DFT results

Calculations on Na₂Mn₂GaTe₅ in C2 with r2SCAN yield a computed electronic band gap of 0.0 eV.
With r2SCAN, we obtain for cubic BaCoO₃ a bulk modulus K of 147 GPa.
Calculations on ScGa₃O₃ in P2₁/m with r2SCAN yield a V/N of 14 Å^3/atom.
With PBEsol, we obtain for Dy2MgS4 in Cmc21 a formation energy from the elements of -1.9 eV per atom.
Calculations on FeRhAl₂ in P4/mmm with r2SCAN yield a V/N of 13 Å^3/atom.
With r2SCAN, we obtain for Fe₁₄CoGaGe₄ in I-4 a magnetic anisotropy field μ₀H_K calculated self-consistently with r²SCAN of 0.5 T, a self-consistent r2SCAN magnetic hardness parameter of 0.36, a (BH)max upper limit (r2SCAN, self-consistent) of 485 kJ/m³ and a r²SCAN-calculated μ_0M_s of 1.78 T.
With r2SCAN+U, we obtain for YTiO₃ in P-1 a computed lowest direct bandgap of 1.72 eV. In experiments on YTiO3 (Pnma), the band gap is 0.6 eV (single crystal, 4 K, absorption onset).
With PBEsol, we obtain for a (10-10)-oriented Re₃Si surface in R-3c a surface energy of 2.5 J/m^2.